Computed values

According to LAK, Mg10Zn11Al2Si21P44 (C2) has a volume of 20.2 Å³/atom. According to DFT-r2SCAN, Fe5 Ga2 Si1 (I4/mmm) has a volume of 12.2 Å³/atom. At the DFT-r2SCAN level, Cu3 O19 Ta7 (P63/m) (NM calculation) shows a volume of 11.7 Å³/atom. According to r²SCAN+rVV10, Nb1 Pt3 (I4/mmm) has a volume of 15.5 Å³/atom. Experimentally, Nb1 Pt3 (P21/m) has a volume of 15.35 Å³/atom (diffraction). According to r²SCAN+U+rVV10, CsCu5O3 (R-3m) has a volume of 20.8 Å³/atom. According to DFT-r2SCAN, N4 Sc1 Ti5 (C2/m) has a volume of 11.7 Å³/atom. At the r²SCAN+U+rVV10 level, Cu3 O4 (P21/c) shows a volume of 9.9 Å³/atom. At the r²SCAN+rVV10 level, Cu2HgSnTe4 (Pnma) shows a volume of 29.8 Å³/atom.